Compound  Symmetry  System  Functional  Remark  Result  lab value
Ag2BeGeSTe3  P1, triclinic  -  rMGGAC  -  hole conductivity effective mass (directional harmonic mean) 0.329 m0; median energy of optical transitions 4.773 eV  -
chalcopyrite MgSiN2  I-42d  +1.2% biaxial strain in the (001) plane  PET-OMAD-S (machine-learned potential)  -  V/N 11 Å³/atom  -
Cs4Sr2Cl4IBr3  Amm2  -  MGGAC  -  median energy of optical transitions 10.88 eV  -
AlAu2Zr  P63/mmc, hexagonal  -  HSEsol  -  calculated band gap Eg 0.0 eV  -
Cs3NbO4  Imm2, orthorhombic  -0.75% biaxial strain in the (001) plane  r2SCAN  doubtful  hole conductivity effective mass (directional harmonic mean) 4.971 m0  -
Ca2PN3  Cmce  -  r2SCAN  -  median energy of optical transitions 8.203 eV  -
Cs2Ge2Se5  P21/c, monoclinic  -  MACE-MPA-0 (machine-learned potential)  -  G_Hill 2.76 GPa; Young's modulus E in the Hill approximation 7.51 GPa; Poisson's ratio (Hill) 0.361; polycrystalline longitudinal sound velocity 1.844 km s⁻¹; S-wave velocity of the polycrystalline material 0.860 km s⁻¹; Debye temperature from elastic constants 84.37 K  -
Cd9Li  Pmmm, orthorhombic  -  optPBE-vdW  doubtful: it relaxed to a cell whose proportions differ from the given one's by over 8%  V/N 23 Å³/atom  -
FeMn  Cmmm, orthorhombic  -  HSE12s  -  calculated band gap Eg 0.0 eV  -
NiTe2O6F2  P-3  on the lattice of PtTe2O6F2  PBEsol+DMFT  -  largest persistent d-electron local moment in the paramagnet 1.869 Bohr magnetons; maximum instantaneous local moment of a d shell 1.912 Bohr magnetons  -
Se3Sn3Te5V  P3m1, trigonal  on the lattice of Mo3VSe3Te5  PBEsol+DMFT  -  largest persistent d-electron local moment in the paramagnet 0.592 Bohr magnetons; maximum instantaneous local moment of a d shell 1.939 Bohr magnetons; ratio of the quasiparticle effective mass to the band mass 1.202  -
Co2FeGa2Ir2Zn  Fmm2, orthorhombic  -  HSE06  -  total magnetic moment per atom 0.8 μB/atom  -
trigonal Bi2Ge2Te5  -  -0.8% biaxial strain in the (0001) plane  r2SCAN+rVV10  -  V/N 31 Å³/atom  -
Pb6STe5  C2/m  +2% biaxial strain in the (010) plane  HSE06  -  calculated band gap Eg 1.0 eV  -
BaIn2Ir  Cmcm, orthorhombic  at 2 GPa  OFR2  -  electronic DOS in a window of about ±0.2 eV centered on the Fermi energy 0.471 states/eV per atom  -
BaScRhO6  P312  -  BEEF-vdW  -  electronic DOS in a window of about ±0.2 eV centered on the Fermi energy 0.658 states/eV per atom; spin polarisation in the vicinity of the Fermi level 67.46 %; max. atomic spin moment ms 0.926 Bohr magnetons  -
Y3Pt2Hg3  P-62m  -  LDA  -  electronic DOS in a window of about ±0.2 eV centered on the Fermi energy 0.629 states/eV per atom  -
Rb2GeClBr5  I4mm  +1.6% biaxial strain in the (001) plane  r2SCAN  -  strain energy per atom 0.836 meV atom⁻¹; average in-plane stress (tensile positive) 0.281 GPa  -
NbO6Pb2Y  C2/m, monoclinic  +0.8% biaxial strain in the (001) plane  PET-OMat-S (machine-learned potential)  -  V/N 15 Å³/atom  -
N-Nb2O5  C2/m, monoclinic  -  mTASK  -  hole conductivity effective mass (directional harmonic mean) 8.857 m0  -
C10H10O4Te2  P-1  -  r2SCAN+D3(BJ)  -  calculated band gap Eg 2.7 eV  -
SSc2Se2  R3m, rhombohedral  -  TASK  -  calculated band gap Eg 2.2 eV  -
Br2ClV  Ama2, orthorhombic  -  r2SCAN+rVV10  -  crystal density 3.868 g/cm^3; mean NN distance 2.449 Å; unit-cell parameter a 6.036 Å; unit-cell edge length b 6.456 Å; c 10.85 Å; average distance from the V site to its 6 nearest neighbors 2.473 Å  -
MgPb3Se6Sn2  P3m1, trigonal  -2% uniaxial strain along [11-20]  SevenNet-l3i5 (machine-learned potential)  -  V/N 28 Å³/atom  -
Ag2GaGeO6Y  C2, monoclinic  at 6 GPa  CHGNet 0.3.0 (machine-learned potential)  -  V/N 13 Å³/atom  -
Co7Cu  P-6m2, hexagonal  -  r2SCAN+rVV10  -  electronic DOS in a window of about ±0.2 eV centered on the Fermi energy 0.711 states/eV per atom; spin polarisation in the vicinity of the Fermi level -64.21 %; max. atomic spin moment ms 1.887 Bohr magnetons  -
CrB-type VB  Cmcm  -  PBEsol+DMFT  -  largest persistent d-electron local moment in the paramagnet 0.071 Bohr magnetons; maximum instantaneous local moment of a d shell 1.764 Bohr magnetons; ratio of the quasiparticle effective mass to the band mass 1.178  -
Au2V  Cmcm, orthorhombic  -  MACE-MPA-0 (machine-learned potential)  -  V/N 17 Å³/atom  volume 15.93 Å³/atom (diffraction)
CuPd2Sn  Pmmn, orthorhombic  -  MS0  doubtful: it includes the strain energy of another functional's geometry  E − E(Pmma) -57.14 meV atom⁻¹  -
C2H6Zn  P21/c, monoclinic  at 2 GPa  M06-SX  -  calculated band gap Eg 5.6 eV  -
Ti4Co2LiIn4  P2/m  -  PBEsol+DMFT  -  largest persistent d-electron local moment in the paramagnet 0.187 Bohr magnetons; maximum instantaneous local moment of a d shell 1.656 Bohr magnetons; ratio of the quasiparticle effective mass to the band mass 1.221  -
Au4Br8Li3Na  R-3m, rhombohedral  -1.2% biaxial strain in the (0001) plane  HSE06  -  V/N 29 Å³/atom  -